DFT results

MgHgS2 (Cm) by hybrid DFT (HSE06) -> a-axis lattice constant 13.60 angstrom, b-axis length 4.114 angstrom, lattice constant c 7.047 angstrom, ρ 4.950 g/cm³, avg. NN distance rNN 2.477 angstrom, angle β between the conventional lattice vectors a and c 100.3 °
Eu₂H₃Br (P-3m1) by DFT (PBEsol) -> a-axis lattice constant 3.965 angstrom, lattice constant c 6.881 angstrom, ρ 6.858 g/cm³, avg. NN distance rNN 2.477 angstrom
SnTa₂Se₄ (Imm2) by DFT (r2SCAN) -> a-axis lattice constant 3.456 angstrom, b-axis length 16.00 angstrom, lattice constant c 6.068 angstrom, ρ 7.880 g/cm³, avg. NN distance rNN 2.632 angstrom, shortest Sn–X distance (X in the first shell) 2.851 angstrom
Pt5Ni2 (I4/mmm) by DFT (PBEsol) -> a-axis lattice constant 2.738 angstrom, lattice constant c 25.68 angstrom, ρ 18.85 g/cm³, avg. NN distance rNN 2.598 angstrom, shortest Pt–X distance (X in the first shell) 2.580 angstrom, longest Pt bond length in the first coordination shell 3.135 angstrom
Sn₂Pt₃NiLa₄ (Cm) by DFT (r2SCAN) -> a-axis lattice constant 8.622 angstrom, b-axis length 7.732 angstrom, lattice constant c 7.711 angstrom, ρ 9.668 g/cm³, avg. NN distance rNN 2.825 angstrom, angle β between the conventional lattice vectors a and c 106.2 °
BiCd₂AcO₆ (R3), (0001) biaxial strain, ε = -1.2% by hybrid DFT (HSE06) -> a-axis lattice constant 5.766 angstrom, lattice constant c 15.72 angstrom, ρ 8.329 g/cm³, avg. NN distance rNN 2.160 angstrom, shortest Ac–X distance (X in the first shell) 2.405 angstrom, longest Ac bond length in the first coordination shell 2.585 angstrom
InCoTiHf (P4mm), [110] axis strained uniaxially by -1% by DFT (PBEsol) -> a-axis lattice constant 2.943 angstrom, lattice constant c 7.734 angstrom, ρ 9.916 g/cm³, avg. NN distance rNN 2.673 angstrom, shortest Co–X distance (X in the first shell) 2.526 angstrom, longest Co bond length in the first coordination shell 2.943 angstrom
Os₄Sr₂GeP₃ (Amm2) by DFT (r2SCAN) -> a-axis lattice constant 5.852 angstrom, b-axis length 5.851 angstrom, lattice constant c 10.79 angstrom, ρ 9.900 g/cm³, avg. NN distance rNN 2.524 angstrom, shortest Os–X distance (X in the first shell) 2.319 angstrom
Ti₃Si₅C₈ (P3m1) by hybrid DFT (HSE06) -> a-axis lattice constant 3.161 angstrom, lattice constant c 20.82 angstrom, ρ 3.504 g/cm³, avg. NN distance rNN 1.908 angstrom, shortest Si–X distance (X in the first shell) 1.862 angstrom, longest Si bond length in the first coordination shell 1.921 angstrom
TiZrSe₂S₂ (P2/m) by HSE06+D3 -> a-axis lattice constant 6.108 angstrom, b-axis length 3.598 angstrom, lattice constant c 6.223 angstrom, ρ 4.386 g/cm³, avg. NN distance rNN 2.492 angstrom, angle β between the conventional lattice vectors a and c 91.67 °
In₇Te₁₀ (R32) by DFT (r2SCAN) -> a-axis lattice constant 15.26 angstrom, lattice constant c 19.21 angstrom, ρ 5.346 g/cm³, avg. NN distance rNN 2.790 angstrom, shortest Te–X distance (X in the first shell) 2.744 angstrom, longest Te bond length in the first coordination shell 2.872 angstrom; vs experiment: a = 14.873, c = 18.91 Å (diffraction)
GaAlSc₅N₇ (R3m) by DFT (r2SCAN) -> a-axis lattice constant 3.122 angstrom, lattice constant c 53.32 angstrom, ρ 4.642 g/cm³, avg. NN distance rNN 2.194 angstrom, shortest Al–X distance (X in the first shell) 2.124 angstrom, longest Al bond length in the first coordination shell 2.124 angstrom
SeOCl₂ (P2₁/m) by r2SCAN+D3(BJ) -> a-axis lattice constant 4.230 angstrom, b-axis length 10.58 angstrom, lattice constant c 4.385 angstrom, ρ 2.812 g/cm³, avg. NN distance rNN 1.926 angstrom, angle β between the conventional lattice vectors a and c 93.61 °
2H-NbSe₂, [1-100] axis strained uniaxially by +4.5% by r2SCAN+D3(BJ) -> a-axis lattice constant 3.566 angstrom, lattice constant c 12.79 angstrom, ρ 6.089 g/cm³, avg. NN distance rNN 2.601 angstrom, shortest Se–X distance (X in the first shell) 2.601 angstrom, longest Se bond length in the first coordination shell 2.635 angstrom; vs experiment: unstrained NbSe2 (P63/mmc): a = 3.45, c = 12.54 Å (X-ray diffraction), density = 6.28 g/cm³
beta-PbO₂, (001) biaxial strain, ε = +2% by DFT (r2SCAN) -> a-axis lattice constant 5.093 angstrom, lattice constant c 3.358 angstrom, ρ 9.121 g/cm³, avg. NN distance rNN 2.176 angstrom, shortest Pb–X distance (X in the first shell) 2.176 angstrom, longest Pb bond length in the first coordination shell 2.216 angstrom; vs experiment: unstrained PbO2 (P42/mnm): a = 4.958, c = 3.388 Å (diffraction); unstrained PbO2 (β, P42/mnm): density = 9.375 g/cm³ (single crystal)
YLiBr₄ (P2/m), [010] axis strained uniaxially by -1% by HSE06+D3 -> a-axis lattice constant 6.845 angstrom, b-axis length 4.033 angstrom, lattice constant c 6.943 angstrom, ρ 3.798 g/cm³, avg. NN distance rNN 2.763 angstrom, shortest Y–X distance (X in the first shell) 2.742 angstrom
Mo₃W₂Ta₃ (Pmmm), (001) biaxial strain, ε = -1% by DFT (r2SCAN) -> a-axis lattice constant 4.480 angstrom, b-axis length 4.500 angstrom, lattice constant c 6.474 angstrom, ρ 15.25 g/cm³, avg. NN distance rNN 2.758 angstrom, shortest Mo–X distance (X in the first shell) 2.750 angstrom
Ti10Zn8AlGa (I4/mmm) by DFT (r2SCAN) -> a-axis lattice constant 3.982 angstrom, lattice constant c 38.53 angstrom, ρ 5.972 g/cm³, avg. NN distance rNN 2.765 angstrom
VNb₂Ta₃As₃P₃ (C2) by DFT (r2SCAN) -> a-axis lattice constant 4.763 angstrom, b-axis length 11.50 angstrom, lattice constant c 7.521 angstrom, ρ 9.319 g/cm³, avg. NN distance rNN 2.524 angstrom, angle β between the conventional lattice vectors a and c 108.4 °
Sc2GeO4 (Fd-3m), at 16 GPa by hybrid DFT (HSE06) -> a-axis lattice constant 8.758 angstrom, ρ 4.479 g/cm³, avg. NN distance rNN 2.081 angstrom, shortest Sc–X distance (X in the first shell) 2.077 angstrom, longest Sc bond length in the first coordination shell 2.077 angstrom, volume change -8.871 %
ordered WS₁.₅Se₀.₅ (Cm), (100) biaxial strain, ε = +1.2% by r2SCAN+D3(BJ) -> a-axis lattice constant 12.65 angstrom, b-axis length 3.241 angstrom, lattice constant c 5.609 angstrom, ρ 7.922 g/cm³, avg. NN distance rNN 2.432 angstrom, shortest W–X distance (X in the first shell) 2.406 angstrom
Cu₅NiRu₂ (C2/m), under 20 GPa pressure by DFT (r2SCAN) -> a-axis lattice constant 5.334 angstrom, b-axis length 8.287 angstrom, lattice constant c 4.774 angstrom, ρ 10.74 g/cm³, avg. NN distance rNN 2.387 angstrom, shortest Ni–X distance (X in the first shell) 2.387 angstrom
cyclododecasulfur (S), under 4.5 GPa pressure by r2SCAN+D3(BJ) -> a-axis lattice constant 4.165 angstrom, b-axis length 8.814 angstrom, lattice constant c 13.60 angstrom, ρ 2.560 g/cm³, avg. NN distance rNN 2.036 angstrom, shortest S–X distance (X in the first shell) 2.033 angstrom; vs experiment: S (Pnnm): a = 4.725, b = 9.104, c = 14.532 Å (diffraction, on the paper's own axes); S (cyclododecasulfur (S12), orthorhombic, Pnnm) at ambient pressure: density = 2.04 g/cm³ (single crystal)
SnGa₆Ag (P4/mmm) by DFT (r2SCAN) -> a-axis lattice constant 4.337 angstrom, lattice constant c 8.091 angstrom, ρ 7.036 g/cm³, avg. NN distance rNN 2.919 angstrom